Calculated properties

MoSSe (Cm); r2SCAN+D3(BJ); cell volume per atom 19 A^3/atom
BaSrW2O8 (I-4); hybrid DFT (HSE06); unit-cell parameter a 5.565 angstrom; lattice parameter c 12.36 angstrom; density 6.253 g/cm3; mean nearest-neighbour (NN) spacing 1.933 angstrom
HfSn2PtS8 (P3m1); TM; threshold energy for strong absorption (10 per micrometer) 1.891 eV; reflectance (589 nm) 36.18 %; refractive index n (λ = 589 nm) 3.843; optical extinction coefficient at a wavelength of 589 nm 0.794; refractive index n (λ = 193 nm) 2.602; optical extinction coefficient at a wavelength of 193 nm 1.922
MnFeCo2Ni6 (P21/m); HISS; calculated band-gap energy 0.0 eV
N-niobium(V) oxide, ε_biax = -1% in the (001) plane; HISS; cell volume per atom 14 A^3/atom [measured: unstrained Nb2O5 (C2/c): volume = 11.91 Å³/atom (diffraction)]
Co3Al3Si (R-3m); DFT (PBEsol); magnetic moment per atom 0.1 μB/atom
C6H11AuCl2S3 (P212121), +2% axial strain in the [001] direction; rVV10; calculated band-gap energy 2.9 eV
Ta2W4Mo (R-3m), +1.2% axial strain in the [0001] direction; EAM (force field); energy difference ΔE with respect to the unstrained lattice 2.294 meV/atom; applied uniaxial stress (σ > 0 for tension) 3.704 GPa
BeSe2 (Pnnm); hybrid DFT (HSE06); formation enthalpy -0.3 eV atom⁻¹
Hf2ZrTiN4 (C2/m), +2% axial strain in the [100] direction; DFT (PBEsol); density of states N(E) averaged over approximately E_F ± 0.2 eV 0.354 states/eV per atom; energy difference ΔE with respect to the unstrained lattice 4.618 meV/atom; applied uniaxial stress (σ > 0 for tension) 7.054 GPa
FeCoIn (I4mm); DFT (r2SCAN); cell volume per atom 15 A^3/atom
cesium fluorosilicate (Fm-3m); HSE06@PBE; calculated band-gap energy 9.5 eV
Mo2S2SeTe (P3m1), ε_biax = -2% in the (0001) plane; rev-vdW-DF2 (remark: without LO-TO splitting); highest phonon wavenumber at q = 0 (without LO–TO splitting) 429 cm-1
lanthanum fluorosulfide (P4/nmm); CHGNet 0.3.0 (machine-learned potential); cell volume per atom 19 A^3/atom [measured: volume = 18.96 Å³/atom (diffraction)]
C2H12B2N2 (P21/c), at 4 GPa; HSE06+D3; calculated band-gap energy 7.6 eV
NbMo2Pt2Ge6 (Cm); PET-OMat-S (machine-learned potential); K_0 138 GPa